Calculated properties

Compound & Space group & measured & Theory & V/N [Å³/atom] \\
\hline
NiMnAc$_{2}$O$_{6}$ & Fm-3m, cubic & - & r²SCAN+U & 12.1 \\
TcCl4 & Cmmm & TcCl4 (Pbca): volume = 24.69 Å³/atom (diffraction) & r²SCAN+rVV10 & 23.7 \\
NH3I & R-3m & - & r²SCAN+D4 & 15.7 \\
NiSe2 & P-3m1 & NiSe2 (Pa-3): volume = 17.67 Å³/atom (diffraction) & r²SCAN+rVV10 & 18.1 \\
diiron trioxide (Fe$_{2}$O$_{3}$) & P1, triclinic & Fe2O3 (R-3c): volume = 10.09 Å³/atom (diffraction) & r²SCAN+U & 11.0 \\
MnSnO$_{4}$ & Cmmm, orthorhombic & - & r²SCAN+U & 10.7 \\
Ti3SnH2 & P42/mmc & - & r2SCAN & 12.6 \\
MoBeB & Cmcm, orthorhombic & - & r2SCAN & 10.2 \\
IBrCl$_{2}$ & P-1, triclinic & - & r²SCAN+D4 & 33.0 \\
MnCrI5 & I-4 & - & r²SCAN+U & 35.8 \\
Li$_{2}$BeGeO$_{4}$ & Pmn2$_{1}$, orthorhombic & - & r2SCAN & 9.2 \\
ReB4 & P63/mmc & - & PBE & 8.1 \\
FeZn$_{3}$ & I4/mmm, tetragonal & - & r2SCAN & 13.2 \\
KMnI$_{3}$ & Pnma, orthorhombic & - & r²SCAN+U+rVV10 & 35.5 \\
NbSeI & F-43m, cubic & volume = 26.11 Å³/atom (diffraction) & rev-vdW-DF2 & 26.2 \\
Zn$_{7}$N$_{4}$I$_{2}$ & F-43m, cubic & - & PBE & 18.3 \\
KHSO$_{4}$·H$_{2}$O & P1, triclinic & - & r²SCAN+rVV10 & 12.3 \\
Cs$_{2}$Tl$_{2}$IrO$_{4}$ & C2/m, monoclinic & - & r²SCAN+rVV10 & 22.4 \\
full-Heusler ScPd$_{2}$Sn & - & volume = 17.19 Å³/atom (diffraction) & PBE & 17.9 \\
barium tellurite (BaTeO$_{3}$) & P2$_{1}$/m, monoclinic & volume = 18.76 Å³/atom (diffraction) & PBE & 19.4 \\
AgPbF$_{7}$ & P-1, triclinic & - & HSE06 & 17.5 \\
sphalerite-type cadmium(II) telluride & - & volume = 34.01 Å³/atom (diffraction) & r2SCAN & 35.2 \\
ThMnAl2 & Cmcm & - & r2SCAN & 21.3 \\
lead(II) carbonate (PbCO$_{3}$) & P2$_{1}$3, cubic & PbCO3 (Pnma): volume = 13.50 Å³/atom (diffraction) & r2SCAN & 17.8 \\
Cd(NH$_{2}$)I & Pmm2, orthorhombic & - & r²SCAN+rVV10 & 18.2 \\
Rb$_{2}$Co$_{3}$S$_{4}$ & Ibam, orthorhombic & - & r2SCAN & 22.8 \\
Ta$_{2}$Mo$_{2}$Fe$_{3}$ & P6/mmm, hexagonal & - & r2SCAN & 14.3 \\
MgZr2Ru4In & P4/mmm & - & r2SCAN & 16.4 \\
Ir$_{2}$MnSi & Fm-3m, cubic & - & PBE & 13.7 \\
NaAg$_{2}$TaTe$_{4}$ & P-42m, tetragonal & - & r2SCAN & 39.3 \\
FeWN$_{2}$ & P6$_{3}$/mmc, hexagonal & - & r2SCAN & 9.8 \\
YCrBr & P-3m1, trigonal & - & r²SCAN+rVV10 & 26.2 \\